Calculated properties

Crystal  Space group  System  Method  Result  measured
rhombohedral Na₂ZrCl₆  R3̄  -  HSE06+D3  volume 26.6 Å³ per atom  -
hexagonal BaZnGe  P6₃/mmc  -  PET-MAD-S 1.6 (machine-learned potential)  lowest optical phonon at the zone centre (negative if imaginary) 68.63 cm⁻¹  -
tetragonal ordered Mg₀.₅Zn₀.₅O  P4/mmm  -1% uniaxial strain along [110]  r2SCAN meta-GGA  lattice constant a 2.991 Å; lattice constant c 4.248 Å; density 5.319 g/cm³; mean distance to the nearest neighbour 2.101 Å; shortest distance from O to its first shell of neighbours 2.101 Å; longest distance from O to its first shell of neighbours 2.129 Å  -
rhombohedral ordered Mg₀.₅Cd₀.₂₅Zn₀.₂₅O  R3̄m  -  DFT (PBEsol)  bulk modulus 160 GPa  -
tetragonal SrTiPt  P4/nmm  -  r2SCAN meta-GGA  density 7.345 g/cm³; mean distance to the nearest neighbour 2.854 Å; lattice constant a 4.499 Å; lattice constant c 7.385 Å; mean distance from the Ti site to its 4 nearest neighbours 2.565 Å  -
zircon-type YVO₄  -  at 3 GPa  rev-vdW-DF2  volume 13.1 Å³ per atom  YVO4 (I41/amd) at ambient pressure: volume 13.28 Å³/atom (diffraction)
trigonal RuOF  P3m1  -  r2SCAN+rVV10  volume 11.7 Å³ per atom  -
orthorhombic Mg₃InSc₄Ni₂  Amm2  -  MACE-MPA-0 (machine-learned potential)  shear modulus (Hill average) 30.85 GPa; Young's modulus (Hill average) 78.51 GPa; highest zone-centre vibration of the computed cell 236.5 cm⁻¹; Poisson's ratio (Hill average) 0.272; longitudinal speed of sound in a polycrystal 4.973 km/s; transverse speed of sound in a polycrystal 2.781 km/s  -